Calculated properties

Compound	Space group	Case	Functional	Remark	Result	observed
SnSb2Te4	R-3m	-	optB86b-vdW	-	formation enthalpy -0.17 eV per atom	formation enthalpy -143.6 kJ/mol (298 K, EMF measurements)
(2 0 1)-oriented KHf2S4 surface	P21/m	-	GGA-PBEsol	-	electron work function 3.67 eV	-
(30-31)-oriented LaRu3B2 surface	P6/mmm	-	r²SCAN	-	electron work function 3.26 eV	-
Ag7InP8N16	P-4	-	r2SCANh	-	mean atomic volume 11.2 Å3/atom	-
cadmium fluorosulfate (CdS2O6F2)	P-3	-	r2SCAN+D4	-	theoretical density 3.23 g/cm^3; energy above the convex hull of competing phases -39 meV per atom	-
(2 1 1)-oriented PbSi3C4 surface	P-43m	-	r²SCAN	may be polar	specific surface energy 1.95 J/m2	-
anatase TiO2	I41/amd	(101) surface, slab: large	the study of adsorption in HSE06 (starting from r2SCAN's structures)	-	ΔE_ads(OH) at the HSE06 level 2.64 eV	-
HgInAs2	P-4m2	-	r2SCAN+rVV10	-	mean atomic volume 27.8 Å3/atom	-
Ca26ThC27Se9	P-6m2	carriers: holes	HSE06 with spin-orbit coupling where it matters, at 300 K	-	HSE06 hole DOS mass 3.18 mₑ	-
PdPtCdBi	Cmcm	-	r²SCAN	-	bulk modulus 122 GPa	-
alpha-quartz silica	-	-	r²SCAN	-	EST(h⁺) 0.68 eV; self-trapped hole level depth 2.06 eV	-
NdP2	P21/c	-	r²SCAN	-	formation enthalpy -1.21 eV per atom	-
(1 0 1)-oriented Rh5Ge3 surface	Pbam	-	r²SCAN	-	electron work function 4.51 eV	-
InGaN2	P-4m2	-	HSE	-	calculated Eg 0.76 eV	In0.5Ga0.5N (alloy, wurtzite, P63mc): band gap 1.75 eV (film, 295 K, optical absorption)
C14 HfAl2	P63/mmc	(10-11) surface	r²SCAN	-	specific surface energy 1.86 J/m2	-
Ce4Ir3	I-43d	-	r²SCAN	-	formation enthalpy -0.77 eV per atom	-
Mg2ZnTe3O12	Pbcn	-	HSE	-	calculated Eg 3.78 eV	-
Cr5O12	Pbcn	-	r2SCAN+U	-	formation enthalpy -1.84 eV per atom	formation enthalpy -2888.9 kJ/mol (298 K)
CuSc5S8	F-43m	-	r²SCAN	-	bulk modulus 80 GPa	-
Mo4CdPbB4	I-42m	-	r²SCAN	-	formation enthalpy -0.32 eV per atom	-
Mg2PN3	Cc	-	r²SCAN	-	net spin moment 0.00 μ_B/atom	-
ZrSn2	Cmcm	-	r²SCAN	-	mean atomic volume 23.2 Å3/atom	-
Sr13Bi6O4	P4/mmm	-	r²SCAN	-	net spin moment 0.00 μ_B/atom	-
Ba5Sb3	P63/mcm	-	HSE	-	calculated Eg 0.33 eV	-